With r2SCAN meta-GGA, we obtain for orthorhombic HfZrPb₂O₆ (Pmm2) (-2% (001) biaxial strain) a unit cell dimension a of 4.042 Å, a lattice parameter b of 8.088 Å, a c lattice constant of 4.338 Å, a D_calc of 9.135 g cm⁻³, a ⟨dNN⟩ of 2.114 Å and a shortest bond length from Zr to its first coordination sphere of 1.969 Å. Calculations on rhombohedral CoSiO₃ (R-3) with PBE+U yield a maximum spin magnetic moment on a single atom of 2.720 μB. Calculations on tetragonal AgRu (P4/mmm) with SevenNet-0 (machine-learned potential) yield a volume of 16 Å³/atom. Calculations on Sr3ZrTi2O9 (P4/mmm) with r2SCAN meta-GGA yield an enthalpy of formation of -3.5 eV per atom. Calculations on tetragonal HfTiCN (P4/mmm) (-2% (001) biaxial strain) with DFT (PBEsol) yield a unit cell dimension a of 3.045 Å, a c lattice constant of 4.490 Å, a D_calc of 10.07 g cm⁻³, a ⟨dNN⟩ of 2.153 Å, a shortest bond length from C to its first coordination sphere of 2.153 Å and a d_max from C to its first coordination shell of 2.245 Å. With DFT (PBE), we obtain for cubic MoCsF₃ (Pm-3m) a volume of 17 Å³/atom. Calculations on NiAs-type MnSe (+0.5% strain applied along the [1-100] axis) with PET-OMat-S (machine-learned potential) yield a volume of 19 Å³/atom. In the lab, unstrained MnSe (P63mc) shows a volume of 24.70 Å³/atom (diffraction). With vdW-DF-cx, we obtain for Sc3GaAl2N6 (Amm2) a calculated lowest direct bandgap of 1.709 eV. With PET-OMAD-S (machine-learned potential), we obtain for CdBe4S5 (R3m) a single-crystal elastic constant C44 of 37.30 GPa, a Poisson's ratio (Hill) of 0.266, a polycrystalline P-wave velocity of 6.659 km s⁻¹, a polycrystalline shear wave velocity of 3.759 km s⁻¹ and a θD^el of 493.9 K. With DFT (PBEsol), we obtain for Sn4S5Se3 (Cm) (-1.2% uniaxial strain along [010]) a strain energy of 0.854 meV per atom and a uniaxial stress (+ tensile, − compressive) of -0.848 GPa. With PBE+D3(BJ), we obtain for beta-Sn3N4 (P63/m) an enthalpy of formation of 0.2 eV per atom. Calculations on trigonal In₂AuPd₂Ag (P3m1) with MACE-MPA-0 (machine-learned potential) yield a single-crystal elastic constant C11 of 154.6 GPa, a single-crystal elastic constant C12 of 97.53 GPa, a single-crystal elastic constant C13 of 71.17 GPa, a single-crystal elastic constant C33 of 160.9 GPa and a single-crystal elastic constant C44 of 15.27 GPa.